Simulation summary

We ran r2SCAN on Pt3 Y2 Zn14 (R-3m) and found that its average volume per atom is 15.8 Å^3/atom.

We ran PBE on La2 O2 Sb1 (Ibam) and found that its average volume per atom is 23.8 Å^3/atom.

We ran r2SCAN+U on FrPb2FeO6 (Pm) and found that its average volume per atom is 20.3 Å^3/atom.

When dilithium molybdate (C2) is calculated with r2SCAN, the average volume per atom is 13.5 Å^3/atom. In experiments on Li2MoO4 (R-3), the volume is 13.49 Å³/atom (150 K, diffraction).

We ran r2SCAN+U on LiMnO(SO4) (P-1) and found that its average volume per atom is 10.8 Å^3/atom.

We ran r2SCAN+rVV10 on Eu2PO3N (C2/m) and found that its average volume per atom is 13.3 Å^3/atom.

We ran r2SCAN+rVV10 on Fe2 H4 Mg3 O8 (P-3m1) and found that its average volume per atom is 9.8 Å^3/atom.

When Ga3 Na2 (I4/mmm) is calculated with r2SCAN+rVV10, the average volume per atom is 22.7 Å^3/atom.